First-principles data

compound	symmetry	case	theory	remark	result	experiment
rhombohedral Na2SnMoO6	R-3	-	PBEsol	-	lowest optical phonon at the zone centre (negative if imaginary) 66.67 cm⁻¹; mean electronic relative permittivity 5.434	-
α-divanadium pentoxide	-	P = 2 GPa	LDA	-	volume 11 Å³ per atom	V2O5 (Pmmn) at ambient pressure: volume 12.65 Å³/atom (diffraction)
MgO	Fm-3m	+1% biaxial strain in the (001) plane	r2SCAN	-	theoretical smallest direct gap 5.572 eV	unstrained MgO (Fm-3m): band gap 7.77 eV (reflectance)
cubic Cu6AsPO8	P23	-	r2SCAN	doubtful	density of states within about 0.4 eV of the Fermi level 0.128 states/eV per atom	-
tetragonal lead(II) titanate	-	-2.4% isotropic strain within the (110) plane	PBE	doubtful	mean electron effective mass 0.87 electron masses	-
monoclinic Na2LiSc3S6	P2/m	-	PET-MAD-S 1.6 (machine-learned potential)	-	shear modulus (Hill average) 52.83 GPa; Young's modulus (Hill average) 128.9 GPa; Poisson's ratio (Hill average) 0.220; longitudinal speed of sound in a polycrystal 7.178 km/s; transverse speed of sound in a polycrystal 4.303 km/s; elastic Debye temperature 536.5 K	-
trigonal Se	P3221	-2.25% uniaxial strain along [11-20], other dimensions held	r2SCAN+rVV10	doubtful	hole mass (harmonic mean over directions) 0.339 m_e	unstrained Se (trigonal, P3121): hole mass 1.4 m_e (density-of-states)
Ca2CdGe	Fmmm	-	PBE+D3(BJ)	-	density of states within about 0.2 eV of the Fermi level 0.346 states/eV per atom	-